DFT results

A neutral native hafnium interstitial in Hf5MoSi4 in P4/m (supercell size: 30 atoms) was studied in MS1, where its density of states N(E) averaged over approximately EF ± 0.4 eV equals 0.492 states/eV per atom.

Within optPBE-vdW, the Nb6Mo5Al(001) surface in Immm (slab thickness = 20.3 Å) is found to have a work function φ of 4.87 eV.

Within PET-OMAD-S (machine-learned potential), Zn8InGa3Mg4 in P-1 is found to have a B0 of 50 GPa.

Aluminum on the gallium site in orthorhombic gallium(III) selenide (substituted fraction x = 1/18) was studied in HSE06, where its energy of substitution equals -0.71 eV.

NaSrBi in P-62m was studied in PET-OMAD-S (machine-learned potential), where its B0 equals 26 GPa.

A neutral hafnium-on-zirconium antisite (site 1 of 5) in HfZr12Zn3 in P4/mmm (32-atom supercell, referenced to the pure elements) was studied in HSE06 (remark: doubtful: it includes the strain energy of another functional's geometry), where its ΔEf equals -0.02 eV.

Within r2SCAN, the (001) surface of Na5InS4 in P21/m (15.6 Å film) is found to have an ionization energy of 4.36 eV.

Within TASK, aluminum on the germanium site in Zr2TiGeO8 in P2 (substituted fraction x = 1/4) is found to have a cell spin magnetic moment of 1 Bohr magnetons and a maximum spin magnetic moment on a single atom of 0.400 Bohr magnetons.

the HfTaC2(110) surface in P4/nmm (slab thickness = 4.5 Å) was studied in SG4 (remark: doubtful: it includes the strain energy of another functional's geometry), where its surface energy σ equals 2.14 J/m^2.

W substituting for Sb in Y8Sb3Te4S in R-3m (1 in 6) was studied in PBEsol, where its energy of substitution equals 5.55 eV.

ZrPd2Sb in P63/mmc was studied in r2SCAN, where its length of lattice vector a equals 4.449 Å, its c equals 8.723 Å, its density ρ equals 9.458 g/cm³, its nearest-neighbor distance averaged over all atoms equals 2.749 Å and its smallest interatomic separation equals 2.697 Å.

magnesium sesquicarbide in Pnnm was studied in HSE06, where its length of lattice vector a equals 5.265 Å, its lattice parameter b equals 6.399 Å, its c equals 3.720 Å, its density ρ equals 2.243 g/cm³, its nearest-neighbor distance averaged over all atoms equals 1.668 Å and its smallest interatomic separation equals 1.319 Å. Measurements on it find a = 5.279 Å (powder X-ray diffraction, on the paper's own axes) and a density of 2.21 g/cm³ (X-ray density).

A neutral selenium vacancy defect in KFeSSe in P2 (supercell size: 32 atoms) was studied in r2SCAN+rVV10, where its cell spin magnetic moment equals 0.000 Bohr magnetons and its maximum spin magnetic moment on a single atom equals 3.384 Bohr magnetons.

Cd6SSeTe4 in P3m1 was studied in HSE06, where its calculated largest eigenvalue gap in the neighborhood of the Fermi level equals 1.083 eV and its calculated E_gap (HOMO-LUMO) equals 1.083 eV.

Arsenic on the nitrogen site in barium nitride hydride in P-3m1 (substituted fraction x = 1/9) was studied in r2SCAN, where its energy of substitution equals -0.10 eV.

Tellurium on the phosphorus site (site 2 of 2) in Ga4NP3 in Pmm2 (substituted fraction x = 1/12) was studied in BEEF-vdW (remark: doubtful: it includes the strain energy of another functional's geometry), where its energy of substitution equals 1.00 eV.

Within HSE06, silicon on the aluminum site in SrGa2Al in Pnma (substituted fraction x = 1/8) is found to have an energy of substitution of 0.43 eV.

Within PBEsol, Co6BSiGe in P-6 is found to have a magnetic moment of 0.52 μB per atom.

Within r2SCAN+SOC, tin on the aluminum site in HfRuCoAl in F-43m (substituted fraction x = 1/8) is found to have a density of states N(E) averaged over approximately EF ± 0.4 eV of 0.364 states/eV per atom.

Within PBEsol, the BaPd8P2(001) surface in C2/m (slab thickness = 15.0 Å) is found to have a surface energy σ of 1.38 J/m^2.

Within PBEsol, Cr2Ag2SbS6 in C2/m is found to have an orientationally averaged effective hole mass (harmonic average) of 0.747 m_e, a Hill shear modulus of 14.47 GPa, a Young's modulus (Voigt–Reuss–Hill average) of 39.95 GPa, a maximum spin magnetic moment on a single atom of 2.501 Bohr magnetons, an isotropic Poisson ratio (VRH) of 0.380 and an isotropic aggregate VP of 4.141 km s⁻¹.

Within r2SCAN, PdPtPTe3 in C2/m is found to have a formation enthalpy of -0.26 eV/atom.

Within PBEsol, FeCu2Al4 in R-3m is found to have a length of lattice vector a of 4.082 Å, a c of 19.71 Å, a density ρ of 5.095 g/cm³, a nearest-neighbor distance averaged over all atoms of 2.444 Å and a smallest interatomic separation of 2.428 Å.

Within PBEsol+DMFT, sulfur on the phosphorus site in SrRhPF in P4/nmm (substituted fraction x = 1/8) is found to have a largest lasting magnetic moment of any d shell in the paramagnetic regime of 0.080 Bohr magnetons and a maximum instantaneous local moment of a d shell of 1.160 Bohr magnetons.